Crystal, Symmetry, Method, Volume [Å3/atom], lab value
hexagonal AsIn2O12P3, P63, PBE0, 13.5, -
rhombohedral NaSe2Y, R-3m, r²SCAN+rVV10, 25.2, -
orthorhombic AlB4Fe4, Immm, r2SCAN, 8.6, -
hexagonal CuLuSi, P63/mmc, r2SCAN, 17.4, volume 17.33 Å³/atom (diffraction)
hexagonal CrP2W, P-6m2, r2SCAN, 14.2, -
cubic CCdSc3, Pm-3m, r2SCAN, 18.9, -
orthorhombic OsP3, Pnma, r2SCAN, 15.8, -
trigonal NOPTh2, P3m1, HSE06, 19.1, -
orthorhombic titanium triselenide, Cmcm, r²SCAN+rVV10, 22.9, -
orthorhombic GeO3Rb2, Cmc21, r2SCAN, 20.1, GeO3Rb2 (P21/c): volume 19.72 Å³/atom (diffraction)
cubic Ga2LiOs, Fm-3m, r2SCAN, 13.7, -
anatase titanium dioxide, -, vdW-DF3-opt2, 11.4, volume 12.01 Å³/atom (diffraction)